Simulation summary

ordered Cd₀.₈Zn₀.₂Te [I4̄m2] was studied in r2SCAN meta-GGA (remark: without LO-TO splitting), where its top zone-centre optical mode equals 175 cm-1.
As₂SSc₃ [Immm] (at 10 GPa) was studied in HSE06 hybrid DFT (remark: without LO-TO splitting), where its top zone-centre optical mode equals 337 cm-1.
Within DFT (PBEsol), FeMn₂Si [F4̄3m] (remark: not the ground state; doubtful; without LO-TO splitting) is found to have a top zone-centre optical mode of 365 cm-1.
Within HSE06 hybrid DFT, CGe₂Si₄Sn [Pm] (remark: without LO-TO splitting) is found to have a top zone-centre optical mode of 764 cm-1.
L12 Fe₃Ge (-0.8% biaxial strain in the (001) plane) was studied in DFT (PBEsol) (remark: without LO-TO splitting), where its top zone-centre optical mode equals 290 cm-1.
Within DFT (PBEsol), AsCuHg [P6₃mc] (remark: without LO-TO splitting) is found to have a top zone-centre optical mode of 205 cm-1.
Within r2SCAN+D3(BJ), zirconium trisulfide (ZrS₃) [P2₁/m] (remark: without LO-TO splitting) is found to have a top zone-centre optical mode of 540 cm-1. When it is measured, the highest zone-centre phonon is 530 cm⁻¹ (298 K, Ag mode, Raman).
Mg3BN3 [P63/m] was studied in DFT (PBEsol) (remark: without LO-TO splitting), where its top zone-centre optical mode equals 1010 cm-1.
Within r2SCAN meta-GGA, C₆HfSi₅ [R3] (remark: without LO-TO splitting) is found to have a top zone-centre optical mode of 890 cm-1.
Cd₃N [P6̄m2] was studied in PET-OMat-S (machine-learned potential) (remark: without LO-TO splitting), where its top zone-centre optical mode equals 302 cm-1.
Within r2SCAN+rVV10, Sn3Zn3Te5Se [Cm] (remark: without LO-TO splitting) is found to have a top zone-centre optical mode of 238 cm-1.
PtAg3 [C2/m] was studied in HISS (remark: without LO-TO splitting), where its top zone-centre optical mode equals 176 cm-1.
Fe₂MnPb₃ [Cmmm] was studied in DFT (PBEsol) (remark: without LO-TO splitting), where its top zone-centre optical mode equals 235 cm-1.
Within r2SCAN meta-GGA, Si [C2/m] (-1% uniaxial strain along [100]) (remark: without LO-TO splitting) is found to have a top zone-centre optical mode of 545 cm-1. In experiments on unstrained Si (diamond cubic, Fd-3m), the highest zone-centre phonon is 520 cm⁻¹ (single crystal, micro-Raman).
ordered Ti₃Ge₀.₅Si₀.₅ [P6̄m2] was studied in PET-OMat-S (machine-learned potential) (remark: without LO-TO splitting), where its top zone-centre optical mode equals 326 cm-1.
Within optB88-vdW, Ba2HFI2 [P-4m2] (remark: without LO-TO splitting) is found to have a top zone-centre optical mode of 783 cm-1.
Within HSE06 hybrid DFT, gamma-CuTi (-3% biaxial strain in the (110) plane) (remark: without LO-TO splitting) is found to have a top zone-centre optical mode of 341 cm-1.
AgGeP [R3m] was studied in BEEF-vdW (remark: without LO-TO splitting), where its top zone-centre optical mode equals 403 cm-1.
Within r2SCAN meta-GGA, L12 Ag₃In (remark: without LO-TO splitting) is found to have a top zone-centre optical mode of 147 cm-1.
Within PET-OMAD-S (machine-learned potential), As₂B₄PSb [Pmm2] (remark: without LO-TO splitting) is found to have a top zone-centre optical mode of 743 cm-1.
Within PET-OMAD-S (machine-learned potential), Pt2Mo-type Ni₂V (-0.8% biaxial strain in the (001) plane) (remark: without LO-TO splitting) is found to have a top zone-centre optical mode of 286 cm-1.
Within r2SCAN meta-GGA, C₄Si₃Ti [Amm2] (-1% biaxial strain in the (001) plane) (remark: without LO-TO splitting) is found to have a top zone-centre optical mode of 839 cm-1.
NY₂ [I4₁/amd] was studied in r2SCAN meta-GGA (remark: without LO-TO splitting), where its top zone-centre optical mode equals 364 cm-1.
Within DFT (PBEsol), CNZr₄ [I4̄m2] (remark: without LO-TO splitting) is found to have a top zone-centre optical mode of 568 cm-1.